crystal  space group  case  theory  remark  result  experiment
low quartz (silicon dioxide)  -  under +3.6% shear between [11$\bar{2}$0] and [0001]  non-SCC DFTB (tight binding)  -  energy relative to the unstrained cell 2.313 meV/atom; shear stress 1.644 GPa  -
NpP (neptunium monophosphide)  P6$_3$/mmc, no. 194  -  TM  -  magnetic moment 1.89 μB/atom  -
Ca$_2$OF$_2$  P$\bar{3}$m1, no. 164  -  LDA  without LO-TO splitting  highest zone-center phonon 416 cm-1  -
Sn$_2$Fe$_5$Si  Cmmm, no. 65  uniaxial [010] strain of +3%  PBEsol  not the ground state  volume 12.6 Å³/atom  -
Pd$_5$Mo  P$\bar{6}$2m, no. 189  -  SevenNet-l3i5 (machine-learned potential)  -  elastic constant C44 40.29 GPa; Poisson's ratio (Hill average) 0.381; longitudinal speed of sound in a polycrystal 4.535 km/s; transverse speed of sound in a polycrystal 1.988 km/s; elastic Debye temperature 269.6 K  -
W2V2SSe7  P3m1  -  rev-vdW-DF2  -  density of states within about 0.4 eV of the Fermi level 0.349 states/eV per atom; spin polarisation near the Fermi level -16.13 %; largest spin moment on one atom 0.822 μB  -
W3VS6Se2  P3m1  -  rVV10  -  lowest optical phonon at the zone centre (negative if imaginary) 15.97 cm⁻¹  -
Al$_3$Fe$_2$Ce  P6/mmm, no. 191  -  PBEsol  not the ground state  magnetic moment 0.50 μB/atom  -
PbTl$_2$Br$_4$  C2/m, no. 12  uniaxial [100] strain of -1.2%  GLLB-SC  -  calculated band gap 3.97 eV  -
CoC$_6$N$_6$H$_3$ (cobalticyanic acid)  P$\bar{3}$1m, no. 162  -  revTPSS  doubtful: it includes the strain energy of another functional's geometry  formation energy 0.32 eV/atom  -
AlGaNAs  P3m1, no. 156  -  r²SCAN  -  density of states within about 0.2 eV of the Fermi level 0.108 states/eV per atom  -
BiYRb$_2$S$_4$  P2/m, no. 10  -  r²SCAN  -  bulk modulus 44 GPa  -
beta-trilithium phosphate  -  uniaxial [100] strain of -3%  PBEsol  without LO-TO splitting  highest zone-center phonon 1025 cm-1  unstrained Li3PO4 (Pmn21): highest zone-centre phonon 1093 cm⁻¹ (powder, infrared absorption)
Ni$_5$CoFe$_6$  P2/m, no. 10  3 GPa  PBEsol  -  lattice constant a 6.043 Å; lattice constant b 2.458 Å; lattice constant c 8.570 Å; density 8.969 g/cm³; mean distance to the nearest neighbour 2.454 Å; shortest distance from Fe to its first shell of neighbours 2.449 Å  -
PtNi2Si  I-4m2  on the lattice of PtNi2Ga  r²SCAN  -  magnetic moment 0.00 μB/atom  -
MgCdZn4O6  P3m1  -  PBE0-1/3  -  calculated band gap 3.22 eV  -
C$_6$H$_{12}$N$_2$PdS$_4$  P$\bar{1}$, no. 2  -3% biaxial (100) strain at constant perpendicular cell length  DSH  -  calculated band gap 4.75 eV  -
MnRbKF$_5$  Pmmm, no. 47  -  PBEsol  -  magnetic moment 0.50 μB/atom  -
3R-TaSe2  R3m  at 2 GPa  rVV10  -  density of states within about 0.2 eV of the Fermi level 0.832 states/eV per atom; mean Fermi velocity 2.625 10⁵ m/s  -
Zr$_5$AlC$_6$  C2/m, no. 12  -  PET-MAD-S 1.6 (machine-learned potential)  without LO-TO splitting  highest zone-center phonon 682 cm-1  -
ordered In$_{0.625}$Ga$_{0.375}$Se$_{0.875}$S$_{0.125}$  P3m1, no. 156  (0001) biaxial strain, ε = +2.4%  HSE06+D3  -  calculated smallest direct gap 0.892 eV; energy relative to the unstrained cell 8.546 meV/atom; mean in-plane stress, positive in tension 2.134 GPa  -
Zr$_2$N$_2$O  C2/m, no. 12  -  vdW-DF3-opt2  -  calculated band gap 1.76 eV  -
Zn$_3$Ir$_2$Y  P6/mmm, no. 191  -  OFR2  -  density of states within about 0.2 eV of the Fermi level 0.901 states/eV per atom  -
Hf3Ta2CrN6  P3m1  -  HSE06  -  calculated band gap 0.00 eV  -